First-principles data

In$_2$SSe$_2$ in Cm by DFT-r2SCAN => average volume per atom 29 A^3/atom
TiCr3 in Immm by OFR2 => average volume per atom 12 A^3/atom
rock-salt AlAs in Fm-3m by RPA@r²SCAN => ΔE relative to the ZB phase 354.8 meV/atom
CuCdGaS3 in Cm, -1.5% biaxial strain in the (001) plane by PET-OMAD-S (machine-learned potential) => average volume per atom 20 A^3/atom
Ag$_2$Ba in P6/mmm by MACE-MPA-0 (machine-learned potential) => softest optical mode frequency at q = 0 (negative if unstable) 66.64 cm-1
Ag2InGaSe4 in I-42m by SevenNet-l3i5 (machine-learned potential) (remark: without LO-TO splitting) => highest-frequency Γ mode without LO–TO splitting 220 cm-1
Cu (copper) in Fm$\bar{3}$m by DFT-r2SCAN => average volume per atom 11 A^3/atom; vs experiment: volume = 11.83 Å³/atom (diffraction)
TaSi in Pnma, under uniaxial strain of +1% in the [001] direction by DFT-r2SCAN => D(E) averaged from about 0.2 eV below to about 0.2 eV above E$_F$ 0.463 states/eV per atom, energy relative to the unstrained structure 1.598 meV/atom, uniaxial stress (+ tensile, − compressive) 3.334 GPa
Heusler GaCo$_2$Ta by PET-OMat-S (machine-learned potential) => average volume per atom 13 A^3/atom; vs experiment: volume = 12.99 Å³/atom (diffraction)
ordered Mg$_{0.4}$Zn$_{0.6}$O in I4/mmm, under biaxial strain of +2% in the (001) plane by DFT-r2SCAN => mean κ$_{lat}$ (T = 300 K) 10.15 W/m·K, in-plane (⊥ c) lattice thermal conductivity at 300 K 10.46 W/m·K, directionally averaged lattice thermal conductivity at 300 K without isotope scattering 10.25 W/m·K
epsilon-nickel nitride by PET-OMat-S (machine-learned potential) (remark: without LO-TO splitting) => highest-frequency Γ mode without LO–TO splitting 596 cm-1
Zr$_3$PtSSe$_7$ in P3m1 by TM => computed energy gap 0.2 eV